First-principles data

With PET-MAD-S 1.6 (machine-learned potential), we obtain for Cu2ZnSnS3Se (P1) (+2.4% uniaxial strain along [010]) a strain energy of 1.639 meV per atom and a uniaxial stress (tension positive) of 1.111 GPa.

Calculations on ordered InSe0.875S0.125 (Cm) with PBE+D3(BJ) yield a volume per atom of 28.9 Å^3/atom.

Calculations on full-Heusler MnCo2Si with PET-OMat-S (machine-learned potential) yield a volume per atom of 11.2 Å^3/atom. Experiment gives MnCo2Si (Fm-3m) a volume of 11.09 Å³/atom (diffraction).

With GGA-PBEsol, we obtain for delta3-MoN (+3.6% uniaxial strain along [0001]) a DOS within ~0.4 eV of E_F of 0.450 states/eV per atom, a strain energy of 24.61 meV per atom and a uniaxial stress (tension positive) of 22.61 GPa.

With r²SCAN, we obtain for MnCdSe2 (Cm) (+0.75% uniaxial strain along [001]) a net magnetic moment μ of 0.00 μ_B/atom.

With GGA-PBE, we obtain for AlGaInP3 (Cm) (-3% uniaxial strain along [010]) a lowest zone-centre optic mode frequency (negative when imaginary) of 79.04 1/cm, a mean electronic dielectric constant ε_∞ of 9.873 and a polarization-averaged long-wavelength refractive index of 3.142.

With GGA-PBE, we obtain for InAu (P4/mmm) (started as Cmmm) a VRH shear modulus G of 5.99 GPa, a Hill-averaged Young's modulus of 17.46 GPa, a second-order elastic constant C11 of 80.76 GPa, a second-order elastic constant C12 of 63.18 GPa, a second-order elastic constant C13 of 59.93 GPa and a second-order elastic constant C33 of 93.30 GPa.

With GGA-PBE, we obtain for Bi2SbS3 (P-3m1) (at 1.5 GPa) a volume per atom of 24.4 Å^3/atom.

Calculations on V2TiLiO6 (Cm) with GGA-PBEsol yield an E_f of -2.57 eV/atom.

Calculations on a sheet of ordered W0.5Mo0.5Se2 with GGA-PBE yield an IP of 5.21 eV.

With GGA-PBEsol, we obtain for YCu (Pm-3m) a DOS within ~0.2 eV of E_F of 0.586 states/eV per atom, a mean magnitude of the group velocity on the Fermi surface of 5.805 10⁵ m/s, a directionally averaged bare plasma frequency of 5.036 eV and a directionally averaged resistivity–mean free path product of 11.69 10⁻¹⁶ Ω m².

Calculations on NbMoS2Se2 (P3m1) (-1.6% biaxial strain in the (0001) plane) with GFN1-xTB (tight binding) yield a volume per atom of 17.4 Å^3/atom.

With LDA, we obtain for AlGa5As6 (Pm) (on the lattice of Ga5AlP6) a calculated E_gap of 1.12 eV.

With GGA-PBEsol, we obtain for ordered Ta0.25Nb0.75P (C2) (+2.25% uniaxial strain along [100], other dimensions held) a strain energy of 10.52 meV per atom and a uniaxial stress (tension positive) of 9.692 GPa.

Calculations on rock-salt PbS (+1.5% biaxial strain in the (001) plane, other dimensions held) with GGA-PBE yield a lowest zone-centre optic mode frequency (negative when imaginary) of -33.88 1/cm.

With GGA-PBE, we obtain for AlW2N3 (P3m1) a DOS within ~0.4 eV of E_F of 0.548 states/eV per atom.